Simulation summary

Ge<sub>5</sub>N<sub>8</sub>Si (space group Pm)
functional: rSCAN
computed widest gap near the Fermi level: 3.087 eV
computed gap between filled and empty levels: 3.087 eV

AsGaIn<sub>2</sub>P<sub>2</sub> (space group P3m1)
functional: HSE
computed widest gap near the Fermi level: 1.426 eV
computed gap between filled and empty levels: 1.426 eV

Cd4S3Se (space group P-43m), P substituting for S, 1 in 12
functional: PBE+D3
computed widest gap near the Fermi level: 0.924 eV
computed gap between filled and empty levels: 0.000 eV

BeS<sub>3</sub>Zn<sub>2</sub> (space group P3m1), neutral vacant zinc site (site 1 of 2), 24-atom cell
functional: GGA-PBEsol
computed widest gap near the Fermi level: 2.802 eV
computed gap between filled and empty levels: 0.000 eV

Al<sub>6</sub>InP<sub>7</sub> (space group Cm)
functional: PBEsol0
computed widest gap near the Fermi level: 2.327 eV
computed gap between filled and empty levels: 2.327 eV

GeSi3 (space group P3m1), neutral Si-on-Ge antisite, 36-atom cell
functional: rSCAN
computed widest gap near the Fermi level: 0.596 eV
computed gap between filled and empty levels: 0.596 eV

CdSe<sub>2</sub>Zn (space group R3m), neutral cadmium-on-zinc antisite defect, under +2% of biaxial strain in the (0001) plane ({111} on the underlying cubic axes), 28-atom cell
functional: PBE0@PBE
computed widest gap near the Fermi level: 2.485 eV
computed gap between filled and empty levels: 2.485 eV
measured: undoped CdSe2Zn (alloy, F-43m): band gap = 2.1 eV (experimental value quoted from Adachi's 2009 compilation)

C<sub>6</sub>Si<sub>5</sub>Sn (space group P3m1), neutral interstitial tin, 36-atom cell
functional: GGA-PBE
computed widest gap near the Fermi level: 0.423 eV
computed gap between filled and empty levels: 0.423 eV

Cs<sub>2</sub>F<sub>3</sub>Rb (space group Fmmm), under -1.2% of biaxial strain in the (110) plane ({100} on the underlying cubic axes)
functional: GGA-PBE
computed widest gap near the Fermi level: 5.239 eV
computed gap between filled and empty levels: 5.239 eV

anatase-type ZrO2 (space group I41/amd), neutral Zr vacancy, 30-atom cell
functional: revPBE
computed widest gap near the Fermi level: 3.195 eV
computed gap between filled and empty levels: 0.476 eV
measured: ZrO2 (phase not stated): band gap = 5.8 eV (gate oxide)

Y2InGaAl2N6 (space group P1), Ti substituting for Y (site 1 of 2), 16.7% Ti
functional: HSE03
computed widest gap near the Fermi level: 2.881 eV
computed gap between filled and empty levels: 0.083 eV
net spin moment of the cell: 1 μB
largest spin moment on one atom: 0.608 μB

AlInPSb (space group R3m), germanium substituting for phosphorus, 1 in 7
functional: TPSS
computed widest gap near the Fermi level: 0.331 eV
computed gap between filled and empty levels: 0.000 eV

HfO<sub>4</sub>Zr (space group Pc), nitrogen substituting for oxygen (site 2 of 4), 6.25% N
functional: HSE06@PBE
computed widest gap near the Fermi level: 3.259 eV
computed gap between filled and empty levels: 1.931 eV
net spin moment of the cell: 1 μB
largest spin moment on one atom: 0.234 μB

phenacite-type Ge<sub>3</sub>N<sub>4</sub>
functional: GGA-PBE
computed widest gap near the Fermi level: 1.869 eV
computed gap between filled and empty levels: 1.869 eV

Ge<sub>3</sub>N<sub>8</sub>Si<sub>3</sub> (space group R3)
functional: PBE0@PBE
computed widest gap near the Fermi level: 4.920 eV
computed gap between filled and empty levels: 4.920 eV

LaO<sub>3</sub>Y (space group P2<sub>1</sub>/m)
functional: HSE06@PBE
computed widest gap near the Fermi level: 5.887 eV
computed gap between filled and empty levels: 5.887 eV

MgO<sub>2</sub>Zn (space group P-4m2), silver substituting for magnesium, 1 in 8
functional: r2SCANh+D4
computed widest gap near the Fermi level: 1.572 eV
computed gap between filled and empty levels: 1.044 eV
net spin moment of the cell: 1 μB
largest spin moment on one atom: 0.362 μB
measured: Mg0.5Zn0.5O (alloy): band gap = 4.5 eV (film, metastable solid solution)

WMoO4 (space group P-6m2)
functional: PBE0@PBE
computed widest gap near the Fermi level: 1.841 eV
computed gap between filled and empty levels: 1.841 eV

LuO<sub>7</sub>ScSi<sub>2</sub> (space group C2), fluorine substituting for oxygen (site 4 of 4), 1 in 21
functional: PBEsol0
computed widest gap near the Fermi level: 5.752 eV
computed gap between filled and empty levels: 1.080 eV
net spin moment of the cell: 1 μB
largest spin moment on one atom: 0.396 μB

diamond (C)
functional: HSE06@PBE
computed widest gap near the Fermi level: 5.305 eV
computed gap between filled and empty levels: 5.305 eV
measured: band gap = 5.5 eV (diamond, bulk)

O<sub>2</sub>Si (space group P1), neutral vacant silicon site (site 3 of 4), 24-atom cell
functional: HSE06@PBE
computed widest gap near the Fermi level: 3.889 eV
computed gap between filled and empty levels: 1.562 eV
net spin moment of the cell: 2 μB
largest spin moment on one atom: 0.448 μB
measured: undoped O2Si (phase not stated): band gap = 9.0 eV (300 K)

MgO<sub>3</sub>Si (space group R3c)
functional: GGA-PBE
computed widest gap near the Fermi level: 5.590 eV
computed gap between filled and empty levels: 5.590 eV
measured: MgO3Si (enstatite, Pbca): band gap = 8.8 eV (300 K, normal-incidence specular reflectance)

Hf<sub>2</sub>S<sub>4</sub>Se<sub>2</sub>Zr (space group C2/m)
functional: HSE06@PBE
computed widest gap near the Fermi level: 1.623 eV
computed gap between filled and empty levels: 1.623 eV

sulvanite-type Cu<sub>3</sub>Se<sub>4</sub>V, neutral vacant copper site, 32-atom cell
functional: r²SCAN
computed widest gap near the Fermi level: 0.973 eV
computed gap between filled and empty levels: 0.000 eV

B3 OZn, neutral vacant zinc site, 32-atom cell
functional: PBE0
computed widest gap near the Fermi level: 2.039 eV
computed gap between filled and empty levels: 0.000 eV
largest spin moment on one atom: 0.341 μB
measured: undoped OZn (zinc blende, F-43m): band gap = 3.27 eV

Ca<sub>3</sub>F<sub>8</sub>Pb (space group P4/mmm), neutral interstitial fluorine, 24-atom cell
functional: GGA-PBE
remark: doubtful
computed widest gap near the Fermi level: 4.574 eV
computed gap between filled and empty levels: 0.151 eV

gamma-N<sub>4</sub>Si<sub>3</sub> (space group Fd-3m), iron substituting for silicon (6-fold site), 16.7% Fe
functional: HSE
computed widest gap near the Fermi level: 2.247 eV
computed gap between filled and empty levels: 2.247 eV
net spin moment of the cell: 2 μB
largest spin moment on one atom: 1.868 μB
measured: undoped N4Si3 (γ, spinel, Fd-3m): band gap = 5.05 eV (direct)

Be<sub>5</sub>O<sub>6</sub>Zn (space group Cm), neutral interstitial oxygen, 36-atom cell
functional: PBEsol+D3
computed widest gap near the Fermi level: 4.644 eV
computed gap between filled and empty levels: 4.644 eV

MoSe<sub>4</sub>W (space group P-6m2), neutral selenium-on-molybdenum antisite defect, 24-atom cell
functional: PBE+D3(BJ)
remark: doubtful: the moment doesn't fit the electron count, so bands are partly filled on this k-mesh
computed widest gap near the Fermi level: 0.333 eV
computed gap between filled and empty levels: 0.000 eV
measured: Mo0.5W0.5Se2 (monolayer, P63/mmc): optical gap = 1.63 eV (monolayer, 12 K, photoluminescence)

NaFeO2 (space group P41212)
functional: PBE0
computed widest gap near the Fermi level: 5.307 eV
computed gap between filled and empty levels: 5.307 eV
largest spin moment on one atom: 3.983 μB
measured: NaFeO2 (β, Pna21): ordered moment = 4.2 μB (for Fe, 290 K)

Bi<sub>2</sub>MnTe<sub>4</sub> (space group R-3m), under +3% of biaxial strain in the (0001) plane
functional: rev-vdW-DF2
computed widest gap near the Fermi level: 0.285 eV
computed gap between filled and empty levels: 0.285 eV
measured: unstrained Bi2MnTe4 (R-3m): band gap = 0.17 eV (single crystal, 30 K, infrared interband onset)

orthorhombic BaCl<sub>2</sub>, lanthanum substituting for barium, 12.5% La
functional: HSE06@PBE
computed widest gap near the Fermi level: 5.236 eV
computed gap between filled and empty levels: 0.633 eV
net spin moment of the cell: 0.997 μB
largest spin moment on one atom: 0.236 μB